Calculated properties

| crystal | space group | case | theory | remark | result | experiment |
|---|---|---|---|---|---|---|
| Au7Ag | Pmmm | under uniaxial strain of +1.5% in the [001] direction | EAM (force field) | - | strain energy 0.534 meV atom⁻¹; uniaxial stress σ (positive in tension) 0.688 GPa | - |
| rock-salt lanthanum monotelluride | - | - | GGA-PBEsol | - | cell length a 6.389 Å; crystallographic density Dx 6.788 g/cm³; average distance from each atom to its closest neighbor 3.194 Å | a = 6.41 Å (rock-salt), density 6.68 g/cm³ (cubic, theoretical density) |
| MnCoPt3Ni3 | P-4m2 | - | LDA | - | cell length a 3.621 Å; lattice parameter c 7.366 Å; crystallographic density Dx 15.05 g/cm³; average distance from each atom to its closest neighbor 2.542 Å | - |
| Mg2Zn2Si4P3N5 | P1 | - | GGA-PBE | - | calculated direct band gap 1.921 eV | - |
| ScMnNi2P2 | Pmn21 | - | GGA-PBEsol | - | magnetization M 0.52 μB per atom | - |
| ordered Ba0.5Sr0.5Cd2Sb2 | P2/m | - | PET-OMat-S (machine-learned potential) | - | lowest optical phonon frequency at Γ (imaginary shown as negative) 40.98 1/cm | - |
| Ba2PbHfO6 | P4/mmm | - | SevenNet-0 (machine-learned potential) | without LO-TO splitting | maximum zone-center phonon frequency (no LO-TO splitting) 684 1/cm | - |
| D0a NbNi3 | - | - | SCAN | - | electronic DOS in a window of about ±0.2 eV centered on the Fermi energy 0.609 states/eV per atom | - |
| SnPtS4 | C2/m | ε_biax = -1.5% in the (001) plane | PBE+D3(BJ) | - | mean atomic volume 20.0 Å3/atom | - |
| PbSnO2 | P21/m | - | PBE+D3(BJ) | - | mean atomic volume 18.9 Å3/atom | - |
| SnSiO4 | P2 | - | GGA-PBE | - | average electron effective mass 0.52 m_e | - |
| LaAlTa2S8 | Cm | ε_biax = -3% in the (001) plane | RPBE | - | calculated direct band gap 1.020 eV | - |
| Pd3Cd3P2 | Pm | - | GGA-PBE | - | calculated band-gap energy 0.00 eV | - |
| AlBSb2 | Amm2 | - | rVV10 | - | mean atomic volume 25.1 Å3/atom | - |
| TaNbS5 | Pm | - | GGA-PBEsol | doubtful: it includes the strain energy of another functional's geometry | E_form -0.65 eV atom⁻¹ | - |
| AuSn2Sb2 | Aea2 | ε_biax = +2% in the (001) plane | revPBE | doubtful | electronic DOS in a window of about ±0.2 eV centered on the Fermi energy 0.478 states/eV per atom | - |
| FeMnPdNi | Pmmm | +2% strain along [010], no Poisson relaxation | GGA-PBE | - | average distance from each atom to its closest neighbor 2.635 Å; d_min(Mn–first shell) 2.635 Å; distance from manganese to the furthest atom in its first coordination sphere 2.712 Å | - |
| MoSiC2 | P3m1 | ε_biax = +1.6% in the (0001) plane | GGA-PBE | - | cell length a 3.168 Å; lattice parameter c 5.526 Å; crystallographic density Dx 5.118 g/cm³; average distance from each atom to its closest neighbor 1.953 Å; d_min(C–first shell) 1.914 Å; distance from carbon to the furthest atom in its first coordination sphere 2.115 Å | - |
| TaNbO5 | C2/m | -2.4% uniaxial strain along [010] | r²SCAN | - | mean atomic volume 13.6 Å3/atom | - |
| GeSi2N4 | Pm | - | GFN1-xTB (tight binding) | - | mean atomic volume 11.8 Å3/atom | - |
| Hf2NbTi5Si8 | Pmm2 | - | r²SCAN+SOC | - | calculated band-gap energy 0.00 eV | - |
| LaYAl2O6 | R32 | - | GGA-PBE | - | average electron effective mass 1.31 m_e | - |
| NbWGeSi3 | Cm | - | MACE-MPA-0 (machine-learned potential) | without LO-TO splitting | maximum zone-center phonon frequency (no LO-TO splitting) 356 1/cm | - |
| MnCo3 | P4/mmm | ε_biax = -1% in the (001) plane | revPBE | - | mean atomic volume 11.8 Å3/atom | - |
| ZrRu2 | P63/mmc | at p = 4.5 GPa | r²SCAN | - | mean atomic volume 16.1 Å3/atom | ZrRu2 (P63/mmc) at ambient pressure: volume 16.23 Å³/atom (diffraction) |
| ordered Mg0.5Cd0.25Hg0.25Te | Cm | - | RPBE | - | mean atomic volume 37.1 Å3/atom | - |
| WP2 | Cmc21 | -2.4% uniaxial strain along [100] | LDA | - | distance from tungsten to the furthest atom in its first coordination sphere 2.465 Å; mean strain normal to the load axis 0.584 % | - |
| InGa3Al2P2As4 | P1 | under uniaxial strain of +1% in the [100] direction | GGA-PBEsol | - | cell length a 6.996 Å; unit-cell parameter b 6.934 Å; lattice parameter c 6.919 Å; crystallographic density Dx 4.492 g/cm³; average distance from each atom to its closest neighbor 2.412 Å; d_min(As–first shell) 2.434 Å | - |
| YLuAl2O6 | I-42m | - | GGA-PBE | - | mean atomic volume 10.2 Å3/atom | - |
| Ag2In | Cm | ε_biax = +1.2% in the (001) plane | r²SCAN | - | cell length a 14.64 Å; unit-cell parameter b 3.190 Å; lattice parameter c 4.976 Å; crystallographic density Dx 9.495 g/cm³; average distance from each atom to its closest neighbor 2.926 Å; d_min(In–first shell) 2.913 Å | - |
| pyrochlore lead pyrotantalate | - | - | GGA-PBEsol | - | calculated band-gap energy 1.58 eV | - |
| zinc-blende gallium nitride | - | under uniaxial strain of +0.8% in the [001] direction | GFN1-xTB (tight binding) | - | mean atomic volume 12.9 Å3/atom | unstrained GaN (P63mc): volume 11.52 Å³/atom (diffraction) |